DFT results

Within r2SCAN meta-GGA, DyRhGa5 (space group P4/mmm) is found to have a formation energy of -0.63 eV atom⁻¹.

Within r2SCAN+D4, AgP3Se6 (space group C2) is found to have a formation energy of -0.08 eV atom⁻¹.

Within r2SCAN meta-GGA, ordered Ga₂Ge₀.₂₅Si₁.₇₅O₇ (space group P1) is found to have a formation energy of -2.48 eV atom⁻¹.

alpha′-Ga₂S₃ (space group Cc) was studied in HSE06 hybrid DFT, where its formation energy equals -0.79 eV atom⁻¹. Experiment gives Ga2S3 (Cc) a formation enthalpy of -1.07 eV/atom (298 K, thermochemical tables).

Within r2SCAN+rVV10, scandium molybdenum oxide (Sc₂MoO₆) (space group P321) is found to have a formation energy of -3.12 eV atom⁻¹.

Within r2SCAN+rVV10, zinc beryllium selenide (ZnBe₂Se₃) (space group Cc) is found to have a formation energy of -0.89 eV atom⁻¹.

niobium selenide (Nb₃Se₂) (space group I4/mmm) was studied in vdW-DF3-opt2, where its formation energy equals -0.62 eV atom⁻¹.

Within r2SCANh, ordered Ga₀.₉₃₇₅Al₀.₀₆₂₅N (space group Im3̄m) is found to have a formation energy of -0.27 eV atom⁻¹.

Within r2SCAN meta-GGA, stannite-type Cu₂HgGeTe₄ is found to have a formation energy of -0.15 eV atom⁻¹.

Within r2SCANh, magnesium nickel oxide (Mg₃NiO₄) (space group Pm3̄m) is found to have a formation energy of -2.63 eV atom⁻¹.

Within r2SCAN meta-GGA, Ca13Hg2 (space group P-1) is found to have a formation energy of -0.14 eV atom⁻¹.

lanthanum niobium nitride (LaNbN₂) (space group Pnma) was studied in r2SCAN meta-GGA, where its formation energy equals -1.45 eV atom⁻¹.

Within r2SCAN meta-GGA, SrZrO3 (space group Cmcm) is found to have a formation energy of -3.58 eV atom⁻¹. Measurements on SrZrO3 (Pnma) find a formation enthalpy of -1767.3 kJ/mol (298 K).

lanthanum iron gallium carbide (LaFe₁₀Ga₃C) (space group Fmm2) was studied in r2SCAN meta-GGA, where its formation energy equals -0.13 eV atom⁻¹.

HfTeSe₄ (space group P2/m) was studied in optB86b-vdW, where its formation energy equals -0.66 eV atom⁻¹.

Nd2Nb3Si4 (space group Pnma) was studied in r2SCAN meta-GGA, where its formation energy equals -0.78 eV atom⁻¹.

Within r2SCAN meta-GGA, titanium niobium nitride (TiNb₃N₆) (space group P2₁/m) is found to have a formation energy of -1.12 eV atom⁻¹.

Within HSE06 hybrid DFT, ordered Mg₀.₇₅Cd₀.₂₅O (space group Pmn2₁) is found to have a formation energy of -2.28 eV atom⁻¹.

Within r2SCAN meta-GGA, Y2Ge2O7 (space group C2/m) is found to have a formation energy of -2.82 eV atom⁻¹.

Within r2SCAN+rVV10, titanium tantalum selenide (TiTaSe₄) (space group P2/m) is found to have a formation energy of -1.11 eV atom⁻¹.

Within r2SCAN+rVV10, yttrium zirconium antimonide (YZrSb) (space group I4/mmm) is found to have a formation energy of -0.96 eV atom⁻¹.

Mg31PtC48 (space group Cm) was studied in r2SCAN meta-GGA, where its formation energy equals 0.14 eV atom⁻¹.

Cd4ZnTe5 (space group I-4) was studied in HSE06 hybrid DFT, where its formation energy equals -0.59 eV atom⁻¹.

Sr3ZnSn2 (space group Pnma) was studied in r2SCAN meta-GGA, where its formation energy equals -0.65 eV atom⁻¹.